First-principles data

At the PBEsol+D3 level, Ba3MgO4 (barium magnesium oxide) [Cmmm, no. 65] (remark: without LO-TO splitting) shows a highest phonon wavenumber at q = 0 (without LO–TO splitting) of 468 cm^-1. According to r2SCAN+D3(BJ), ilmenite CdSnO3 [R-3] (remark: without LO-TO splitting) has a highest phonon wavenumber at q = 0 (without LO–TO splitting) of 630 cm^-1. At the DFT-r2SCAN level, Ba4AsI5 [C2/m, no. 12] (remark: without LO-TO splitting) shows a highest phonon wavenumber at q = 0 (without LO–TO splitting) of 130 cm^-1. At the MACE-MPA-0 (machine-learned potential) level, Ti3Ir2NiAl3 intermetallic [P-62m, no. 189] (+4.5% biaxial strain in the (0001) plane, other dimensions held) (remark: without LO-TO splitting) shows a highest phonon wavenumber at q = 0 (without LO–TO splitting) of 255 cm^-1. According to DFT-r2SCAN, Sr2Ca2Bi2S (strontium calcium bismuth sulfide) [I4/mmm, no. 139] (remark: without LO-TO splitting) has a highest phonon wavenumber at q = 0 (without LO–TO splitting) of 392 cm^-1. According to rVV10, Sn2SSeTe2 [P3m1] (-1% biaxial strain in the (0001) plane) (remark: doubtful: it relaxed to a cell whose proportions differ from the given one's by over 8%; without LO-TO splitting) has a highest phonon wavenumber at q = 0 (without LO–TO splitting) of 236 cm^-1. According to DFT-r2SCAN, BaO [P63/m] (remark: without LO-TO splitting) has a highest phonon wavenumber at q = 0 (without LO–TO splitting) of 406 cm^-1. In experiments on BaO (Fm-3m), the highest zone-centre phonon is 146 cm⁻¹ (infrared TO mode). According to DFT-r2SCAN, cubic monocalcium silicate perovskite (-1% uniaxial strain along [001]) (remark: without LO-TO splitting) has a highest phonon wavenumber at q = 0 (without LO–TO splitting) of 774 cm^-1. At the HSE06+D3 level, Hf2ZrSSe5 [Cm, no. 8] (+2% biaxial strain in the (001) plane) (remark: without LO-TO splitting) shows a highest phonon wavenumber at q = 0 (without LO–TO splitting) of 287 cm^-1. According to DFT-PBEsol, VMoSi3Ge [Cm, no. 8] (+3% biaxial strain in the (100) plane) (remark: without LO-TO splitting) has a highest phonon wavenumber at q = 0 (without LO–TO splitting) of 399 cm^-1. At the MACE-MPA-0 (machine-learned potential) level, La3P2O [Immm, no. 71] (remark: without LO-TO splitting) shows a highest phonon wavenumber at q = 0 (without LO–TO splitting) of 260 cm^-1. According to PET-OMAD-S (machine-learned potential), NaKPdH2 (sodium potassium palladium hydride) [I4mm, no. 107] (remark: without LO-TO splitting) has a highest phonon wavenumber at q = 0 (without LO–TO splitting) of 1689 cm^-1. According to DFT-r2SCAN, Y2C3N6 [C2/m] (+2.4% biaxial strain in the (001) plane, other dimensions held) (remark: without LO-TO splitting) has a highest phonon wavenumber at q = 0 (without LO–TO splitting) of 2077 cm^-1. According to DFT-PBEsol, NaGeP [R3m, no. 160] (remark: without LO-TO splitting) has a highest phonon wavenumber at q = 0 (without LO–TO splitting) of 364 cm^-1. According to PET-OMAD-S (machine-learned potential), Ca2AgSn intermetallic [Fm-3m, no. 225] (remark: without LO-TO splitting) has a highest phonon wavenumber at q = 0 (without LO–TO splitting) of 183 cm^-1. At the PET-OMAD-S (machine-learned potential) level, tantalum monosulfide [P-6m2, no. 187] (remark: without LO-TO splitting) shows a highest phonon wavenumber at q = 0 (without LO–TO splitting) of 362 cm^-1. According to DFT-PBEsol, Ca4BiTe2Br [I4/mmm, no. 139] (at 2 GPa) (remark: without LO-TO splitting) has a highest phonon wavenumber at q = 0 (without LO–TO splitting) of 198 cm^-1. According to DFT-PBEsol, SbInSe2 [Cm, no. 8] (remark: doubtful: it relaxed to a cell whose proportions differ from the given one's by over 8%; without LO-TO splitting) has a highest phonon wavenumber at q = 0 (without LO–TO splitting) of 166 cm^-1. At the GAM level, Hg3ZnSeTe3 [Pmm2, no. 25] (+0.8% biaxial strain in the (001) plane) (remark: without LO-TO splitting) shows a highest phonon wavenumber at q = 0 (without LO–TO splitting) of 145 cm^-1. At the DFT (LDA) level, KPbIrH6 [F-43m] (remark: without LO-TO splitting) shows a highest phonon wavenumber at q = 0 (without LO–TO splitting) of 1989 cm^-1. According to DFT-r2SCAN, SrAgSCl [P4/nmm, no. 129] (+2.4% uniaxial strain along [001]) (remark: without LO-TO splitting) has a highest phonon wavenumber at q = 0 (without LO–TO splitting) of 276 cm^-1. According to DFT-r2SCAN, Ba4N2HBr [R-3m, no. 166] (+1.5% biaxial strain in the (0001) plane, other dimensions held) (remark: without LO-TO splitting) has a highest phonon wavenumber at q = 0 (without LO–TO splitting) of 695 cm^-1. According to DFT-PBEsol, NaAlSe2 [C2] (remark: without LO-TO splitting) has a highest phonon wavenumber at q = 0 (without LO–TO splitting) of 436 cm^-1. According to DFT-r2SCAN, SrYB2O6 [R-3, no. 148] (remark: without LO-TO splitting) has a highest phonon wavenumber at q = 0 (without LO–TO splitting) of 1243 cm^-1. According to DFT-r2SCAN, GaAl4As3P2 [R3m, no. 160] (remark: without LO-TO splitting) has a highest phonon wavenumber at q = 0 (without LO–TO splitting) of 456 cm^-1. According to DFT-PBEsol, In7As2Sb5 [R3m, no. 160] (+0.75% uniaxial strain along [11-20]) (remark: without LO-TO splitting) has a highest phonon wavenumber at q = 0 (without LO–TO splitting) of 203 cm^-1. At the DFT-HSE06 level, V4Mo2N3 (vanadium molybdenum nitride) [C2, no. 5] (remark: without LO-TO splitting) shows a highest phonon wavenumber at q = 0 (without LO–TO splitting) of 695 cm^-1. According to DFT-HSE06, Cs3RbNa2As2 (cesium rubidium sodium arsenide) [P3m1, no. 156] (on the lattice of Cs3RbNa2P2) (remark: doubtful: it relaxed to a cell whose proportions differ from the given one's by over 8%; without LO-TO splitting) has a highest phonon wavenumber at q = 0 (without LO–TO splitting) of 180 cm^-1. According to DFT-PBEsol, Lu2Ni2Ga intermetallic [Immm, no. 71] (remark: without LO-TO splitting) has a highest phonon wavenumber at q = 0 (without LO–TO splitting) of 235 cm^-1. According to DFT-HSE06, Au3Cu intermetallic [I4/mmm, no. 139] (+2.4% biaxial strain in the (100) plane) (remark: without LO-TO splitting) has a highest phonon wavenumber at q = 0 (without LO–TO splitting) of 147 cm^-1. According to DFT-PBEsol, CaAl2La intermetallic [Fm-3m, no. 225] (remark: without LO-TO splitting) has a highest phonon wavenumber at q = 0 (without LO–TO splitting) of 225 cm^-1. According to DFT-PBEsol, RbIrS2 (rubidium iridium sulfide) [R-3m, no. 166] (remark: without LO-TO splitting) has a highest phonon wavenumber at q = 0 (without LO–TO splitting) of 342 cm^-1.